orthorhombic B₄CoNi₇ (space group Amm2), uniaxial [001] strain of +1% by PBEsol+DMFT -> highest long-lived on-site d-electron moment in the paramagnetic (PM) phase 0.381 Bohr magnetons, largest instantaneous d-electron local moment 1.460 Bohr magnetons, quasiparticle mass enhancement 1/Z 1.481
ScMnPd2 (space group P4/mmm) by GGA-PBEsol -> total magnetic moment per atom 1.0 μB/atom
orthorhombic CePt (space group Cmcm), uniaxial [100] strain of +3.6% by PET-OMat-S (machine-learned potential) -> average volume per atom 24 A^3/atom [expt.: unstrained CePt (Cmcm): volume = 23.78 Å³/atom (diffraction)]
hexagonal AgCuO₄Y₂ (space group P6̄m2) by r²SCAN -> m_e* 0.84 mₑ